Crystal; Space group; Case; expt.; Functional; Remark; Result
PbSe₂Sn; #166; (112̄0) surface plane, 6.5 Å thick film; -; optB88-vdW; -; computed bandgap energy 0.00 eV
In; -; (001) film, about 7 Å thick, with Ni for the outermost In; -; PBE; -; "density of electronic states g(E) within roughly 0.2 eV on either side of the Fermi level 1.023 states/eV per atom; spin polarisation near the Fermi level -21.92 %; maximum local spin moment 0.249 Bohr magnetons"
MgSiO₃ (magnesium metasilicate); #12; -; MgSiO3 (Pbca): volume 10.39 Å³/atom (diffraction); PBE; -; cell volume per atom 10.4 Å³ per atom
AuPdSn₂; #164; (112̄0) surface plane, 8.3 Å thick film; -; PET-MAD-S 1.6 (machine-learned potential); -; surface energy per unit area 0.90 J m⁻²
ordered TiPtGe₀.₅Si₀.₅; #160; -; -; PBEsol; -; "computed largest spacing between adjacent energy levels near the Fermi level 0.894 eV; computed occupied-unoccupied gap 0.894 eV"
HfO2; P42/nmc; (100) surface, 3.6 Å film; HfO2 (phase not stated): electron affinity 2.5 eV; HSE06@PBE; -; electron affinity (EA) 1.59 eV
ordered W₀.₅Mo₀.₅O₂; #65; -; -; PET-OMAD-S (machine-learned potential); -; bulk modulus K 277 GPa
K2ZrF6; C2/c; -; volume 14.49 Å³/atom (295 K, diffraction); SevenNet-l3i5 (machine-learned potential); -; cell volume per atom 15.3 Å³ per atom
perovskite potassium magnesium trifluoride; #221; Bi-for-Mg substitution (Bi_Mg), with 25% bismuth; -; PBE; -; "net μ_spin per cell 1 Bohr magnetons; maximum local spin moment 0.291 Bohr magnetons"
GaInScZr₃; #156; -; -; MACE-MPA-0 (machine-learned potential); -; bulk modulus K 93 GPa
WCu5; P6322; (10-10) surface, 3.9 Å film; -; PBE; -; surface energy per unit area 1.69 J m⁻²
CHf₂N₂Ti; #107; Sn-for-Ti substitution (Sn_Ti), 1-in-5 replacement; -; PBE; doubtful: it includes the strain energy of another functional's geometry; substitution energy E_sub 6.25 eV
wurtzite boron monophosphide; #186; (101̄0) surface plane, 11.1 Å thick film; -; PBE; -; "mean nearest-neighbour distance 1.923 Å; slab thickness d between the centres of the outermost atoms 9.268 Å; minimum nearest-neighbour distance 1.833 Å"
ordered KBa₁.₅Sr₁.₅; #160; (112̄0) surface plane, 10.6 Å thick film; -; SevenNet-l3i5 (machine-learned potential); -; surface energy per unit area 0.06 J m⁻²
BiI₂SbSe₂; #11; -; -; PET-OMat-S+D3(BJ) (machine-learned potential); -; E_form -0.52 eV atom⁻¹
Sr2MnO4; I4/mmm; neutral Mn vacancy, 28-atom cell; -; LDA+U; -; "net μ_spin per cell 1.001 Bohr magnetons; maximum local spin moment 2.855 Bohr magnetons"